Computed values

rMS-RPBEl gives W$_3$Nb$_5$ (#65) a volume of 16.9 A^3/atom.
As measured, bulk CdO (Fm-3m) has an optical gap of 2.5 eV. HISS predicts that the (100) surface of CdO (I4/m) (9.0 Å film) has a computed E$_{gap}$ of 2.14 eV.
LDA predicts that BeTl2GeTe4 (I-42m) (remark: doubtful: it includes the strain energy of another functional's geometry) has a ΔE$_f$ of -0.15 eV/atom.
PET-OMAD-S (machine-learned potential) gives Hg2Al7InSb8Te2 (Pm) a volume of 30.6 A^3/atom.
HISS gives a (10-10) film of Au$_3$Rh$_2$Y$_3$ (thickness ≈ 12 Å, indices referred to the ordered cell, Co substituted for the outermost Rh) a density of states within about 0.2 eV of the Fermi energy of 0.421 states/eV per atom.
optB88-vdW predicts that a neutral vacancy on the Se sublattice in PtTaSe$_2$Te$_2$ (#164) (periodic cell with 24 atoms) has a density of states within about 0.4 eV of the Fermi energy of 0.487 states/eV per atom.
PBEsol gives ordered In$_{0.6}$Ga$_{0.2}$Al$_{0.2}$Sb (#44) a ΔE$_f$ of -0.08 eV/atom.
MACE-MPA-0 (machine-learned potential) predicts that LaBiO2Te (I4mm) has an isotropic shear modulus μ (Hill approximation) of 22.74 GPa, a VRH-averaged elastic modulus E of 61.95 GPa, a single-crystal elastic constant C11 of 143.3 GPa, a single-crystal elastic constant C12 of 53.98 GPa, a single-crystal elastic constant C13 of 47.17 GPa and a single-crystal elastic constant C33 of 102.8 GPa.
r²SCAN+rVV10 gives a neutral vacancy on the Se sublattice (next to 3 Mn) in MnCuSrSe$_3$ (#11) (24-atom simulation cell, with respect to the elemental phases) (remark: doubtful: it includes the strain energy of another functional's geometry) a formation energy E$_f$ of 1.33 eV.
PET-OMat-S (machine-learned potential) predicts that CoAsO$_4$ (#74) has an isotropic shear modulus μ (Hill approximation) of 69.53 GPa, a VRH-averaged elastic modulus E of 171.7 GPa, a ν$_H$ of 0.235, a longitudinal sound velocity v$_l$ (polycrystalline) of 6.288 km/s, a polycrystalline transverse sound velocity of 3.702 km/s and an elastic Debye temperature θ$_D$ of 552.7 K.
r²SCAN+D3(BJ) predicts that a sheet of PtTe$_2$ (#186) (1-layer slab) has a ΔE$_f$ of -0.28 eV/atom.
rVV10 gives a sheet of ordered PdSe$_{0.5}$S$_{1.5}$ (#7) (1-layer slab) a cleaving energy of 0.53 J m-2.
HSE06 predicts that Zr incorporated on the Y sublattice in NiIrY$_2$ (#225) (substitution level 1/16) (remark: doubtful: it includes the strain energy of another functional's geometry) has an energy of substitution of -0.05 eV.
HSE06 gives the (11$\bar{2}$0) face of BiIn (#187) (8.6 Å slab) a computed E$_{gap}$ of 0.00 eV.
vdW-DF-cx predicts that the (110) face of RhTi$_2$ (#139) (6.4 Å slab) has a density of states within about 0.2 eV of the Fermi energy of 1.462 states/eV per atom.
TASK predicts that the (001) face of CrBaO$_4$ (#63) (4.0 Å slab) has an E$_{vac}$ − E$_{VBM}$ of 6.88 eV.
PBEsol gives the (110) surface of Y3Zn2Al3 (Cmcm) (8.1 Å film) a surface formation energy of 1.50 J m-2.
rVV10 predicts that PdSeS (#156) has a density of states within about 0.4 eV of the Fermi energy of 0.393 states/eV per atom and a PdSe$_2$–PdS$_2$ mixing energy (P$\bar{3}$m1 endmembers as reference) of 3.636 meV/atom.
HISS gives the (001) surface of BaTiS4 (C2/c) (5.6 Å film) a CBM depth below vacuum of 3.03 eV.
TPSSh predicts that a neutral Sb antisite on the As site (site 2 of 2) in In$_6$P$_2$As$_3$Sb (#115) (periodic cell with 24 atoms) has a computed width of the largest electronic gap close to E$_F$ of 0.361 eV and a computed ε(lowest unoccupied) − ε(highest occupied) of 0.361 eV.
HSE06 gives a neutral Ge antisite on the Al site (next to 3 Ge and 1 Pt) in Al$_6$PtY$_2$Ge$_4$ (#166) (52-atom simulation cell, with respect to the elemental phases) (remark: doubtful: it includes the strain energy of another functional's geometry) a formation energy E$_f$ of 1.41 eV.
PET-OMat-S (machine-learned potential) gives the (100) face of Ni$_8$Co$_4$Fe (#12) (11.7 Å slab) a surface formation energy of 2.60 J m-2.
HSE06 gives SnGa$_3$La$_4$ (#25) a density of states within about 0.4 eV of the Fermi energy of 0.705 states/eV per atom.
HISS gives a neutral vacancy on the Se sublattice (next to 4 Hg) in Hg$_5$CdSe$_2$Te$_4$ (#8) (periodic cell with 36 atoms) a computed width of the largest electronic gap close to E$_F$ of 0.913 eV and a computed ε(lowest unoccupied) − ε(highest occupied) of 0.913 eV.
r²SCAN+D4 gives LaAlB2O6 (R-3) a ⟨ε$_∞$⟩ of 3.268 and a mean long-wavelength refractive index of 1.808.
Experiment gives undoped AgCl (Fm-3m) a band gap of 3.0 eV. HSE06 gives a neutral Cl vacancy (site 2 of 3) in AgCl (R3m) (24-atom cell) a computed width of the largest electronic gap close to E$_F$ of 2.542 eV and a computed ε(lowest unoccupied) − ε(highest occupied) of 0.000 eV.
PET-OMat-S (machine-learned potential) gives GaRu$_3$Ti$_2$ (#123) a single-crystal elastic constant C44 of 82.05 GPa, a ν$_H$ of 0.291, a longitudinal sound velocity v$_l$ (polycrystalline) of 6.056 km/s, a polycrystalline transverse sound velocity of 3.286 km/s and an elastic Debye temperature θ$_D$ of 448.9 K.
HSE06 predicts that the (010) surface of Ca5As4P4 (C2/m) (18.1 Å film) has a CBM depth below vacuum of 2.20 eV.
HSE06 gives the (11$\bar{2}$0) face of PtRbCsC$_2$ (#156) (5.5 Å slab) a surface formation energy of 0.18 J m-2.
SevenNet-l3i5 (machine-learned potential) gives Fe2GeO5 (Cmcm) a volume of 11.5 A^3/atom.
r²SCAN gives CdPbSn$_2$Te$_4$ (#65) a volume of 31.8 A^3/atom.
r²SCAN gives the (010) face of W$_3$NbTa$_2$ (#65) (6.8 Å slab) an average nearest-neighbor distance ⟨d$_{NN}$⟩ of 2.760 Å, a distance between the top and bottom atomic planes of the slab of 4.545 Å and a minimum atomic pair distance r$_{min}$ of 2.746 Å.